- Si: silicon with 3 O and 1 Si added, structure f0bc7c: PBEsol E_rel (start = 0) -0.55 eV
- Fe3CdAlB3 [Cmcm], (010) surface plane: r²SCAN (remark: on (010), nearest to Cd) DFT-r2SCAN reaction barrier for H2 dissociation starting from the free molecule and clean surface 1.59 eV, r²SCAN transition state energy for dissociative chemisorption of H2 1.59 eV, E_ads(dissociated H2, adjacent fragments, r2SCAN) 0.67 eV
- RbInBr2 [I4_1/amd]: r2SCAN+rVV10 E_f -1.32 eV per atom
- ZnAl2Se4 [I-4]: r²SCAN mass per unit volume 4.27 g cm⁻³, decomposition energy ΔE_d (compound minus competing phases) -30 meV atom⁻¹, atomization energy per atom 3.67 eV per atom [measured: density 4.37 g/cm³ (chalcopyrite type)]
- PbGe13O28 [Cmmm]: r2SCAN+rVV10 E_f -1.81 eV per atom
- VSb2 (vanadium diantimonide) [I4/mcm], (101) surface plane: PBE vacuum work function 4.18 eV
- calcite-type aluminium orthoborate: r²SCAN volume per atom 7.9 Å^3/atom [measured: volume 7.91 Å³/atom (diffraction)]
- YBF [P-3m1]: r2SCAN+rVV10 (remark: the magnetic order is undecided) maximum local moment m_max 0.04 μ_B, spontaneous magnetization 0.04 T, magnitude of the spin polarisation P at the Fermi energy 22 %, FM stabilisation energy against the most favourable competing order 3 meV per magnetic atom
- ScCoNi [Imma]: r²SCAN magnetization M 0.36 Bohr magnetons per atom
- HfTiGa3Sb [Cmcm]: r²SCAN mass per unit volume 8.53 g cm⁻³, atomization energy per atom 4.16 eV per atom, D(E_F) 0.354 per eV per atom
- KNaLu2O4 [R-3m]: r²SCAN E_f -3.03 eV per atom
- IrPd2Zn3 [Cmmm]: BEEF-vdW mass per unit volume 11.48 g cm⁻³, D(E_F) 0.20 per eV per atom
- Ac2OsSiAs [P4/nmm]: r²SCAN E_f -1.05 eV per atom
- CuGaSe2 grown at 950 °C (anion share 1, Cu share 1) with Zn at a doping level of 10^20.7 cm⁻³: HSE (33% exact exchange) acceptor ionisation energy 0.0408 eV
- LiI·H2O [Imma]: r²SCAN E_f -1.22 eV per atom [measured: LiH2IO (Pm-3m): formation enthalpy -590.5 kJ/mol (powder, 298.15 K, National Bureau of Standards evaluation of thermochemical measurements)]
- Si(SO4)2 [P-4]: r2SCAN+D4 energy cost of exfoliation per unit area (ΔE_exf) 11.6 meV Å⁻², exfoliation energy E_exf (dispersion term omitted) 2.7 meV Å⁻²
- MgO: MgO with 1 B and 1 N added, and 2 Mg and 1 O removed, in charge state −2, structure 8a11b3: r²SCAN E_rel (start = 0) -0.99 eV
- RbCaH3 [Pm-3m]: r²SCAN E_f -0.50 eV per atom
- Br/3C-SiC(111) (Si face, ε = −1.03%): PBEsol energy change upon grafting 0.272 eV per site
- KBi2CuS4 [Cmc2_1]: r²SCAN mass per unit volume 5.41 g cm⁻³, decomposition energy ΔE_d (compound minus competing phases) 1 meV atom⁻¹, atomization energy per atom 3.29 eV per atom
- LiIrSe2 [P3m1]: r²SCAN E_f -0.68 eV per atom
- HfZrSe [P4/nmm]: r2SCAN+rVV10 mass per unit volume 9.28 g cm⁻³, atomization energy per atom 6.02 eV per atom, D(E_F) 0.501 per eV per atom
- IrPtSnP [I4mm]: r²SCAN E_f -0.27 eV per atom
- NaAlS2 [P3m1], (11-21) surface plane: r2SCAN+rVV10 (remark: perhaps lowered by a distortion) specific surface energy 0.19 J/m2
- Na2CO3 (disodium carbonate) [C2/m]: r²SCAN volume per atom 11.2 Å^3/atom [measured: volume 11.39 Å³/atom (110 K, diffraction)]
- SiC: 4H-SiC with 3 O added and 1 C removed, in charge state +2, structure 8d5e4d: r²SCAN E_rel (start = 0) -2.64 eV
- BaLaRh2Si2 [Pmma]: r2SCAN+rVV10 calculated band-gap energy 0.00 eV
- Ba2MgF6 [I4/mmm]: PBEsol E_f -3.77 eV per atom
- TcAuAl2 [P4/mmm]: r²SCAN magnetization M 0.00 Bohr magnetons per atom
- RbLaNb2O7 [Imma]: r²SCAN magnetization M 0.00 Bohr magnetons per atom
- ThAuGe [P63/mmc]: r2SCAN+rVV10 volume per atom 22.7 Å^3/atom
- PaCoSi3H [I4mm]: r²SCAN volume per atom 13.1 Å^3/atom